Calculated properties

compound, space group, system, theory, remark, vacuum work function [eV], expt.
NbMoS4, Cm, "sheet, N = 2 layers", DFT (r2SCAN), -, 6.23, -
(001)-oriented RuCoSi2 surface, P2_1, film 9.1 angstroms in thickness, DFT (PBEsol), -, 4.57, -
ruthenium, -, "(0001) film, thickness ≈ 11 Å, Mo substituted for the outermost Ru", DFT (PBE), -, 4.90, -
(100)-oriented pyrite palladium diselenide surface, -, film 9.3 angstroms in thickness, DFT (PBEsol), -, 4.82, "PdSe2 (puckered pentagonal layered, Pbca): work function 4.88 eV (film, 20 layers, Kelvin probe force microscopy)"
ZrAsBr, P3m1, "sheet, 5 layers", PBE+D3(BJ), doubtful, 5.97, -
(100)-oriented hafnium disilicide surface, Fddd, film 6.3 angstroms in thickness, rVV10, -, 4.02, HfSi2 (Cmcm): work function 4.51 eV (298 K)
GeIn2Te4, -, "As dopant on a Te site (3-fold site) in a sheet, 1 of 16 replaced", DFT (r2SCAN), -, 5.37, -
(100)-oriented platinum digermanide surface, Pnnm, film 14.6 angstroms in thickness, DFT (PBE), -, 4.74, -
(010)-oriented ordered NbAs0.5P0.5 surface, Imm2, film 6.8 angstroms in thickness, DFT-LDA, -, 4.84, -
(0001)-oriented C40 tantalum digermanide surface, -, film 4.5 angstroms in thickness, DFT (r2SCAN), -, 4.23, -
(111)-oriented CdH2 surface, Fm-3m, film 14.6 angstroms in thickness, DFT (PBE), "doubtful: the cells may differ in a second way, such as a distortion that only some of them made, so their differences needn't come from the stated change", 4.14, -
(001)-oriented rock-salt vanadium carbide surface, Fm-3m, film 10.4 angstroms in thickness, DFT (PBE), -, 4.27, VC (Fm-3m): work function 3.8 eV